With HSE06, we obtain for AlGa4P2As3 in R3m, no. 160 (-1.5% equibiaxial strain in (0001)) a volume per atom of 21.4 Å³ per atom.
Calculations on Cs3F2Br in P-3m1, no. 164 with HSE06 yield a computed minimum direct band gap of 5.417 eV.
With rev-vdW-DF2, we obtain for Au3Zn2 in Immm a density of states within about 0.2 eV of the Fermi energy of 0.246 states/eV per atom.
Calculations on La4Te2Se2HF3 in Cm, no. 8 with PET-MAD-S 1.6 (machine-learned potential) yield a bulk modulus B of 73 GPa.
Calculations on GaNiNb6 in Pm-3, no. 200 with LDA yield a density of states within about 0.2 eV of the Fermi energy of 1.454 states/eV per atom.
With r²SCAN, we obtain for InCs2Sb in Amm2, no. 38 a volume per atom of 49.8 Å³ per atom.
Calculations on PtNiSi in P4/nmm with PBEsol yield an elastic constant C33 of 403.0 GPa, an elastic constant C44 of 68.95 GPa, a directionally averaged bare plasma frequency of 3.616 eV, an intraband plasma frequency ωp (E ∥ ab) of 3.794 eV, a Drude plasma energy ħω_p along the c axis of 3.232 eV and a ⟨ρλ⟩ (orientational average) of 29.17 10⁻¹⁶ Ω m².
Calculations on kesterite copper zinc tin sulphide with LDA yield a volume per atom of 18.9 Å³ per atom. Measurements on it find a volume of 20.02 Å³/atom (293 K, diffraction).
Calculations on ZnZrMg in P4/nmm, no. 129 (+2.4% equibiaxial strain in (001)) with HSE12s yield a wavenumber of the lowest-lying optical phonon at the Brillouin zone centre (negative if imaginary) of 91.20 cm⁻¹.
With PBEsol, we obtain for Bi3AuCo in P21/m, no. 11 (+1% equibiaxial strain in (001)) a density of states within about 0.2 eV of the Fermi energy of 0.587 states/eV per atom, an E_strained − E_unstrained of 1.354 meV per atom and a mean in-plane stress (negative in compression) of 0.951 GPa.
With PBEsol, we obtain for TlLiCl2 in Cmcm, no. 63 (+1.5% equibiaxial strain in (010)) a computed minimum direct band gap of 3.653 eV.
With PBEsol+SOC, we obtain for CrFeCoPb in F-43m a net magnetic moment μ of 0.77 μB per atom.
Calculations on SnSi6C2Ge5 in R3m with HSE06 yield a ΔEf of 0.29 eV/atom.
Calculations on GaCdBa in P63/mmc, no. 194 (lattice parameters set to BaCdSn values) with HSE06 (remark: without LO-TO splitting) yield an ω_max(Γ) of 116 cm⁻¹.
With PBEsol, we obtain for B3N2P in C222 (remark: doubtful) a low-frequency dielectric constant of 8.9.
With TM, we obtain for Sn3S2Se4 in P-3m1, no. 164 (remark: doubtful: it includes the strain energy of another functional's geometry) a ΔEf of -0.48 eV/atom.